orthorhombic perovskite CaZrO3 by DFT (r2SCAN) (remark: without LO-TO splitting) => highest zone-center phonon frequency 770 cm⁻¹
La5Pb3C [P63/mcm], (11-20) surface by DFT (r2SCAN) => work function 3.7 eV
Zr2Au [I4/mmm], (110) surface by DFT (r2SCAN) => surface energy 1.9 J/m²
SrBi5O9(001) slab [P1, #1] by r2SCAN+rVV10 (remark: perhaps lowered by a distortion) => surface energy 0.3 J/m²
HfZr3S6 [C2/m] by r2SCAN+rVV10 => net magnetic moment 0.0 μB per atom
L12 ScPd3 [Pm-3m] by DFT (r2SCAN) => volume 16 Å³ per atom [observed: volume 15.63 Å³/atom (diffraction)]
ordered Cd0.5Zn0.5Te0.75Se0.25 [C2, #5], copper in an interstitial position (Cu_i) by r2SCAN+rVV10 (remark: may include the filling of a band) => binding energy of one added Cu atom -2.32 eV
ordered LaTe0.75S0.25(01-18) slab [R-3m, #166] by RPBE => adsorption energy of H by RPBE -0.23 eV, adsorption energy of OH by RPBE -1.50 eV, adsorption energy of H less that of OH by RPBE 1.27 eV
Rb3TaO4 [I-42m, #121] by DD-RSH-CAM with spin-orbit coupling => calculated band gap 7.4 eV
GeSiTe3 [R-3, #148] by r2SCAN+rVV10 => volume 29 Å³ per atom
In24ReAs7Se24 [P1] by r2SCAN+rVV10 => density 5.60 g/cm³, energy above competing phases 81 meV/atom, cohesive energy 3.32 eV/atom
CaCd2 [Imma] by DFT (r2SCAN) => volume 26 Å³ per atom
GdNiGa5 [P4/mmm, #123] by DFT (r2SCAN) => formation energy -0.5 eV per atom
Zr2CoGe2 [C2/m] by DFT (r2SCAN) => largest atomic moment 1.09 μB, magnetisation 0.00 T, size of the spin polarisation at Fermi level 0.00 %, lead of parallel spins over the best other order -17 meV per magnetic atom
LiNbO3-type ZnTiO3 [R3c, #161] by the study of doping limits (r2SCAN, against HSE06's band edges) => p-type doping limit above the valence-band top 2.04 eV, n-type doping limit below the conduction-band bottom 0.92 eV, lower doping limit 0.92 eV
Y2SiO5 [C2/c, #15] by hybrid DFT (HSE06) => electronic permittivity 3.03, lowest optical vibration at Γ 89 cm⁻¹, highest vibration at Γ, with the longitudinal shift 1037 cm⁻¹
ordered Ga2Ge0.25Si1.75O7 [P1, #1] by hybrid DFT (HSE06) => calculated band gap with spin-orbit coupling 5.62 eV
Sr24Nb15TeO64 [R3m, #160] by hybrid DFT (HSE06) => calculated band gap 2.1 eV
NbGeSb(001) slab [P4/nmm, #129] by DFT (r2SCAN) => surface energy 0.9 J/m²
HoNiSi2(100) slab [Cmcm, #63], spin-paired calculation by DFT (r2SCAN) => work function 4.2 eV
Sc2NbAlB8 [P6/mmm] by DFT (r2SCAN) => net magnetic moment 0.0 μB per atom
KTl2BSe3 [P21/m], (11-1) surface by r2SCAN+rVV10 => surface energy 0.3 J/m²
MoB [Pmma] by DFT (r2SCAN) => volume 11 Å³ per atom [observed: MoB (I41/amd): volume 10.23 Å³/atom (diffraction)]
Th3Cu4P4O2 [I4/mmm, #139] by DFT (r2SCAN) => volume 16 Å³ per atom